monoclinic Ag₅AsBa₂SSe₅ (Cm, no. 8) / r2SCAN meta-GGA / volume: 24.9 Å³ per atom
AlTi (Cmme) / DFT-LDA / volume: 15.7 Å³ per atom
monoclinic AgAl₂CuTa₂ (C2/m, no. 12) / HSE06 hybrid DFT / volume: 15.4 Å³ per atom
orthorhombic PdV (Pmma, no. 51), +1.5% [100] uniaxial strain / optPBE-vdW / volume: 14.4 Å³ per atom
CuGaSiO4 (Imma) / r2SCAN meta-GGA / volume: 9.7 Å³ per atom
tetragonal AgFeNi₅Pt (P4/mmm, no. 123) / HSE06 hybrid DFT / volume: 12.9 Å³ per atom
Co4Al3Ge (P4/mmm) / DFT (PBEsol) / volume: 11.4 Å³ per atom
orthorhombic BiNiSe (Pmn2₁, no. 31) / SevenNet-0 (machine-learned potential) / volume: 20.9 Å³ per atom
tetragonal Ba₂O₆SnTa (P4/mmm, no. 123), +0.75% [110] uniaxial strain / HISS / volume: 14.1 Å³ per atom
orthorhombic O₄Sr₃Zn (Cmmm, no. 65) / DFT-LDA / volume: 14.8 Å³ per atom
BaLaNi2Bi2 (P-3m1) / SevenNet-l3i5 (machine-learned potential) / volume: 27.1 Å³ per atom
CaMgZnAl (F-43m), at 6 GPa / HSE06 hybrid DFT / volume: 19.3 Å³ per atom
monoclinic seleninyl difluoride (P2₁/m, no. 11) / PBEsol+D3 (remark: doubtful: it relaxed to a cell whose proportions differ from the given one's by over 8%) / volume: 14.4 Å³ per atom; vs experimental value: SeOF2 (Pca21): volume = 16.44 Å³/atom (diffraction)
Ta2Al3Co3 (C222) / DFT (PBEsol) / volume: 13.5 Å³ per atom
orthorhombic Al₃AsPSb (C222₁, no. 20) / mBEEF / volume: 23.9 Å³ per atom
rhombohedral magnesium selenide (R3m, no. 160) / DFT-LDA / volume: 25.3 Å³ per atom